{"formula": "monoclinic YTiO3", "sg": "Cc", "xc": "HSE06 hybrid DFT", "high-frequency dielectric constant": 5.10, "refraction index": 2.26, "birefringence": 0.237, "reflectivity below the band gap": 0.149, "electronic polarisability [Å³ per formula unit]": 8.79, "experiment": "YTiO3 (Pnma): electronic permittivity 3.8 (along b, 25 K, far-infrared ellipsometry)"}
{"formula": "B1 YN", "xc": "r2SCAN meta-GGA", "1D u_rms(Y) at 298 K [angstrom]": 0.059, "1D u_rms(N) at 298 K [angstrom]": 0.070}